Computed values

* KCuBrI (space group R3m), at 1.5 GPa: PBE lattice parameter a 4.345 angstrom, crystal density 4.367 g/cm^3, average nearest-neighbor distance 2.890 angstrom, ⟨d⟩ from the Cu site to its 6 NNs 2.924 angstrom
* GaAlNSb (space group Pmm2, orthorhombic): SevenNet-0 (machine-learned potential) (remark: doubtful: it relaxed to a cell whose proportions differ from the given one's by over 8%) E_f -0.23 eV per atom
* ScPb₂TaO₆ (space group Amm2, orthorhombic), +4.5% biaxial strain in the (100) plane: SevenNet-0+D3(BJ) (machine-learned potential) strain energy E_s 24.70 meV/atom, average in-plane stress (σ_xx + σ_yy)/2 (tensile > 0) 5.248 GPa
* W3Mo2C5 (space group Cm), -1.5% biaxial strain in the (100) plane: PBEsol mean atomic volume 10.0 Å³/atom
* Sr₃MgNb₂O₉ (strontium magnesium niobate) (space group P-3m1, trigonal): WC theoretical min. direct gap 2.867 eV
* beta-titanium: PBE crystal density 4.637 g/cm^3, average nearest-neighbor distance 2.813 angstrom, lattice parameter a 3.249 angstrom, ⟨d⟩ from the Ti site to its 8 NNs 2.813 angstrom; vs experimental value: density = 4.32 g/cm³ (β, bcc, high-temperature phase, actual measurement temperature unclear), a = 3.33 Å (β (bcc))
* Sr₂RuSnO₆ (space group I4/m, tetragonal), +0.8% biaxial strain in the (001) plane: PBEsol magnetic moment per atom 0.20 μB per atom
* MnP-type iridium monosilicide: r²SCAN average DOS within approximately ±0.2 eV of the Fermi level 0.346 states/eV per atom
* Na₂TaNbO₆ (space group R3, rhombohedral): MACE-MPA-0+D3(BJ) (machine-learned potential) E_f -2.72 eV per atom
* B₂NP (space group P-6m2, hexagonal): rVV10 lowest optical-branch frequency at the BZ center (negative for an imaginary mode) -178.0 cm⁻¹
* Cs2MnSe2 (space group Ibam): r²SCAN maximum local spin moment 4.383 μB
* B2 RuHf (space group Pm-3m, cubic): LAK mean atomic volume 17.5 Å³/atom; vs experimental value: volume = 16.77 Å³/atom (diffraction)
* CoWP (space group Pnma, orthorhombic), -0.5% uniaxial strain along [010]: r²SCAN average DOS within approximately ±0.4 eV of the Fermi level 0.559 states/eV per atom, strain energy E_s 0.273 meV/atom, uniaxial stress (tension positive) -1.317 GPa
* RuCoNi₂Si₈ (space group R3m, rhombohedral), at 6 GPa: PW91 average DOS within approximately ±0.4 eV of the Fermi level 0.279 states/eV per atom
* ScAlO₃ (scandium orthoaluminate) (space group R3m, rhombohedral): GW (G0W0 from PBE) theoretical energy gap 4.76 eV
* InF (indium(I) fluoride), two-dimensional structure: PBEsol electron affinity χ 3.06 eV